Simulation summary

1. YPa3N4 in P4/nmm: PBEsol volume 15 Å³/atom
2. LiScTi2O6 in R3: HSE06 computed bandgap 5.2 eV
3. ScIrO3 in R-3: r2SCAN incompressibility 217 GPa
4. Cu3Au-type PaIr3, (221)-oriented surface: r2SCAN E_vac − EF 4.0 eV
5. Cu5Zn8 in I-43m, (110) surface: r2SCAN (remark: on (110), next to Cu and Zn) EFS(H2O dissociation, adjacent fragments, r²SCAN) -0.33 eV
6. Li8Hf3TiN8 in P3m1: HSE06 computed energy gap including spin-orbit interaction 2.37 eV
7. Sr2NiBON in P4/nmm, (111) surface, no spin: r2SCAN+rVV10 E_surf 1.0 J/m^2
8. K2TiO3 in Cmce, He in an interstitial position: r2SCAN (remark: in a cell of 24 atoms) binding energy of a single interstitial He atom -0.34 eV, volume occupied by a single inserted He atom 8.4 Å^3
9. Ta2Os5Ga2 in Cmcm, (010)-oriented surface: r2SCAN E_surf 2.7 J/m^2
10. AgSnF5 in C2/c: HSE06 computed bandgap 3.3 eV
11. Hf2Pt2AlSb in P-4m2, (101)-oriented surface: r2SCAN E_surf 1.7 J/m^2
12. CuGeO3 in P21/c: r2SCAN+U net spin moment 0.0 Bohr magnetons per atom
13. LiBiO2(OH)2 in C2/m: r2SCAN+D4 formation energy per atom -1.2 eV atom⁻¹
14. NaCl-type HoSe: r2SCAN volume 23 Å³/atom; vs observed: volume 22.74 Å³/atom (diffraction)
15. Lu5Ge3 in P63/mcm: r2SCAN net spin moment 0.0 Bohr magnetons per atom
16. Li2GaAlTe4 in I-4, (110) surface: r2SCAN+rVV10 E_surf 0.5 J/m^2
17. GeSe2 in Fdd2: derived from HSE06, and from the study of self-trapping (r2SCAN+rVV10, with the carrier's self-interaction removed), with any spin-orbit correction computed energy gap, corrected for any spin-orbit coupling, minus the depth of the self-trapped hole (STH) state measured from the VBM 2.02 eV
18. Cs4Rb8Cu12SbO4(AsO4)7 in R3m: r2SCAN incompressibility 25 GPa
19. GeSiB5 in C2: r2SCAN elastic shear modulus 144 GPa, modulus of elasticity 331 GPa
20. Cu5Ge2 in R-3m: r2SCAN formation energy per atom 0.1 eV atom⁻¹
21. ThPtGe in P63/mmc: r2SCAN density 12.65 g/cm³, energy relative to the most stable decomposition products 12 meV per atom, cohesive energy (E_coh) 6.36 eV atom⁻¹, electronic density of states at the Fermi level N(EF) 0.42 per eV per atom
22. Sn3Ge5O12 in R-3: HSE06 computed minimum vertical gap between the valence and conduction bands 3.93 eV, computed energy gap including spin-orbit interaction 3.44 eV
23. Hf2RhPdSnAs in R3m, (02-21)-oriented surface: r2SCAN (remark: may be polar) E_surf 1.9 J/m^2
24. ZrTi7N8 in Fm-3m: r2SCAN elastic shear modulus 190 GPa, modulus of elasticity 468 GPa
25. Co2MnS4 in Fd-3m: r2SCAN formation energy per atom -0.7 eV atom⁻¹
26. ZrMnNi4 in F-43m: r2SCAN density 8.24 g/cm³, energy relative to the most stable decomposition products -6 meV per atom, cohesive energy (E_coh) 4.97 eV atom⁻¹, electronic density of states at the Fermi level N(EF) 0.62 per eV per atom
27. ordered lithium ferrite (LiFe5O8): r2SCAN+U net spin moment 0.4 Bohr magnetons per atom; vs observed: saturation moment per atom 0.34 μB (absolute saturation, 0 K)
28. NaCa3GaAs2Te2 in P21/c, neutral vacancy on the Te sublattice: r2SCAN+rVV10 change in total cell magnetization due to one vacancy 0.00 μ_B
29. Sc3Ga5O12 in Ia-3d: HSE06 computed minimum vertical gap between the valence and conduction bands 5.45 eV, computed energy gap including spin-orbit interaction 5.45 eV, density 5.26 g/cm³, energy relative to the most stable decomposition products 58 meV per atom
30. CsCuThSe2S in Cmcm, (011)-oriented surface: r2SCAN E_surf 0.5 J/m^2
31. YNiSi in P63/mmc, no spin: r2SCAN volume 18 Å³/atom
32. Ti4V2Ga2Ge4C3 in Cmc21, (001) surface: r2SCAN E_surf 1.5 J/m^2